DFT results

| formula | symmetry | system | method | remark | result | experiment |
|---|---|---|---|---|---|---|
| In3PAsSb | Cm | - | LDA | doubtful: it includes the strain energy of another functional's geometry | formation energy from the elements -0.15 eV/atom | - |
| GeMgO4Zn | Imma, orthorhombic | - | MN15 | - | volume 10.2 Å³/atom | - |
| CdHg5Te6 | P3m1 | -1.6% uniaxial strain along [0001] | PBEsol | - | lowest zone-center optical phonon frequency (negative if imaginary) 14.56 cm-1 | - |
| Al4GaRhSc | P4/mmm, tetragonal | - | LDA | - | volume 16.1 Å³/atom | - |
| BaCa2OP2Sr | I4mm, tetragonal | ε_[001] = -0.5%, uniaxial | HISS | - | calculated direct band gap 1.762 eV; E_strain 0.173 meV per atom; tension-positive uniaxial stress -0.458 GPa | - |
| NiAs-type IrSn | - | under biaxial strain of +1.5% in the (11-20) plane | r2SCAN+SOC | - | electronic DOS in a window of about ±0.2 eV centered on the Fermi energy 0.402 states/eV per atom; Fermi-surface average of vF 7.404 10⁵ m/s | - |
| CuAl2-type Ta2Ni | I4/mcm | +2% biaxial strain in the (100) plane | EAM (force field) | without LO-TO splitting | maximum zone-center phonon frequency (no LO-TO splitting) 284 cm-1 | - |
| Zr3AgZn2 | P4/mmm | - | PBEsol | - | lowest zone-center optical phonon frequency (negative if imaginary) 78.91 cm-1 | - |
| BiIn4Sb3 | P-43m, cubic | ε_[001] = +2.4%, uniaxial | vdW-DF2 | - | volume 41.4 Å³/atom | - |
| CuNa2O2Rb | I4mm, tetragonal | - | PBEsol | - | volume 17.3 Å³/atom | - |
| MgZn4Se5 | I-4m2 | on the lattice of MgZn4S5 | r2SCAN | - | mean nearest-neighbour distance 2.350 Å; average Se-site bond length (4 nearest neighbors) 2.358 Å | - |
| PtSn4 | Ccce | - | r2SCAN | - | a-axis lattice constant 6.461 Å; cell parameter along the b axis 11.46 Å; c-axis length 6.459 Å; mass density 9.305 g/cm³; mean nearest-neighbour distance 2.801 Å; average distance between Pt and its 8 nearest neighbours 2.808 Å | a = 6.419 Å (298 K, Bond X-ray diffractometry, on the paper's own axes) |
| Pb4SnTe5 | R-3m | - | MACE-MPA-0 (machine-learned potential) | without LO-TO splitting | maximum zone-center phonon frequency (no LO-TO splitting) 139 cm-1 | - |
| CuPRu | F-43m, cubic | - | BLYP | - | lowest zone-center optical phonon frequency (negative if imaginary) 189.4 cm-1 | - |
| CoMn4PdV6 | I4/mmm, tetragonal | - | r2SCAN | doubtful | bulk elastic modulus 100 GPa | - |
| AgAlGa2Gd | I-4m2, tetragonal | - | r2SCAN | - | transverse wave speed cT in a polycrystalline solid 2.723 km/s; elastic-constant Debye temperature TD 336.2 K | - |
| Hf3N4 | C2/m, monoclinic | - | PET-OMAD-S (machine-learned potential) | - | Voigt–Reuss–Hill shear modulus 126.5 GPa; E_VRH 314.1 GPa; Poisson's ratio (Voigt–Reuss–Hill average) 0.241; vL (polycrystal) 5.832 km/s; transverse wave speed cT in a polycrystalline solid 3.407 km/s; elastic-constant Debye temperature TD 480.0 K | - |
| AlIn3O6 | P-6m2, hexagonal | ε_[11-20] = +1.6%, uniaxial | G0W0+BSE | - | n_BSE(589 nm) 1.993 | - |
| N6Sr | Fddd, orthorhombic | at 7.5 GPa | PBEsol | - | lowest zone-center optical phonon frequency (negative if imaginary) -65.18 cm-1 | - |
| WRu | Pm-3m | on the lattice of TiRu | HSE06 | - | electronic DOS in a window of about ±0.2 eV centered on the Fermi energy 0.768 states/eV per atom; spin polarization P close to the Fermi level 35.53 % | - |
| CaNi2Si2Sr | P4mm, tetragonal | - | HSE06 | - | electronic DOS in a window of about ±0.4 eV centered on the Fermi energy 0.515 states/eV per atom; ω_max(Γ) of the simulation cell 317.4 cm-1 | - |
| AsB2P | P-4m2, tetragonal | under +4.5% shear between [100] and [001] | PBEsol | - | lowest zone-center optical phonon frequency (negative if imaginary) 244.8 cm-1; average lattice thermal conductivity at 300 K 366.6 W/m·K; phonon thermal conductivity κph in the plane normal to c at 300 K 395.2 W/m·K; c-axis component of the lattice thermal conductivity tensor at 300 K 309.5 W/m·K; average κL at 300 K (isotopically pure) 392.7 W/m·K | - |
| Al3As2InN2 | Cm, monoclinic | - | HSEsol | - | volume 16.3 Å³/atom | - |
| AlGaTi | P4/nmm, tetragonal | cell parameters taken from HfGaAl | HSE06 | - | electronic DOS in a window of about ±0.2 eV centered on the Fermi energy 0.439 states/eV per atom | - |
| CdGe2MgP4 | I-4, tetragonal | cell parameters taken from MgCdSi2P4 | PBEsol | - | lowest zone-center optical phonon frequency (negative if imaginary) 63.86 cm-1 | - |
| FTeY | R-3m, rhombohedral | - | PET-MAD-S 1.6 (machine-learned potential) | without LO-TO splitting | maximum zone-center phonon frequency (no LO-TO splitting) 418 cm-1 | - |
| HfSe2Te2Zr | Cm, monoclinic | under biaxial strain of +3% in the (100) plane | HSE06+D3(BJ) | - | calculated VBM–CBM gap 0.37 eV | - |
| Nb3Se2 | R-3m, rhombohedral | - | r2SCAN | without LO-TO splitting | maximum zone-center phonon frequency (no LO-TO splitting) 284 cm-1 | - |
| TiCuCoAl | F-43m | on the lattice of TiIrCoAl | r2SCAN | - | electronic DOS in a window of about ±0.2 eV centered on the Fermi energy 0.515 states/eV per atom; Fermi-surface average of vF 3.658 10⁵ m/s; spin polarization P close to the Fermi level -40.58 %; largest single-site spin moment (m_max) 1.464 μB | - |
| Au2Bi2Cs3Rb | Pm, monoclinic | - | r2SCAN+SOC | - | volume 43.5 Å³/atom | - |
| Zr3TaC2N2 | R-3m | - | HSE06 | - | volume 11.9 Å³/atom | - |
| AgF6GaSn | P3, trigonal | under biaxial strain of -3% in the (0001) plane | GLLB-SC | - | calculated VBM–CBM gap 5.16 eV | - |